Calculated properties

With HSE06, we obtain for Ru2NiPdP2 (No. 115) a volume per atom of 13.3 Å^3/atom.
Calculations on AlGa3TiO8 (No. 8) (at 10 GPa) with r2SCAN yield a volume per atom of 10.2 Å^3/atom.
Calculations on hafnium(IV) nitride (Hf3N4) (No. 227) with PBEsol yield a volume per atom of 13.0 Å^3/atom. Measurements on Hf3N4 (I-43d) find a volume of 10.75 Å³/atom (diffraction).
With r2SCAN+D3(BJ), we obtain for HfZrSe2Te2 (No. 164) (-0.5% biaxial strain in the (0001) plane) a volume per atom of 27.7 Å^3/atom.
With TM, we obtain for NbRuPdCu (No. 47) a volume per atom of 14.2 Å^3/atom.
Calculations on Al3PAs2 (No. 186) with PET-OMAD-S+D3(BJ) (machine-learned potential) yield a volume per atom of 21.4 Å^3/atom.
Calculations on stannane (SnH4) (No. 217) with HSE06+D3 yield a volume per atom of 17.7 Å^3/atom.
Calculations on As2SSe2 (R-3m) (-2.25% biaxial strain in the (0001) plane) with rev-vdW-DF2 yield a volume per atom of 21.8 Å^3/atom.
With optPBE-vdW, we obtain for silica (SiO2) (No. 14) a volume per atom of 13.9 Å^3/atom. As measured, SiO2 (P3121) has a volume of 12.58 Å³/atom (diffraction).
With SCAN, we obtain for nickel monosilicide (NiSi) (No. 59) a volume per atom of 11.2 Å^3/atom. Experiment gives NiSi (Pnma) a volume of 12.10 Å³/atom (diffraction).
With PBEsol, we obtain for Al3BSb4 (Amm2) a volume per atom of 26.2 Å^3/atom.
With PBEsol, we obtain for BaO4 (No. 15) a volume per atom of 13.7 Å^3/atom.
With r2SCAN+rVV10, we obtain for L12 TiIr3 (Pm-3m) (at 20 GPa) a volume per atom of 13.5 Å^3/atom. As measured, TiIr3 (Pm-3m) at ambient pressure has a volume of 14.36 Å³/atom (diffraction).
Calculations on GaCl (C2/m) with r2SCAN+D3(BJ) yield a volume per atom of 26.8 Å^3/atom.
Calculations on Al2STe2 (I41md) with AM05 yield a volume per atom of 34.4 Å^3/atom.
With r2SCAN, we obtain for Zn2Cd3HgO6 (P1) a volume per atom of 14.8 Å^3/atom.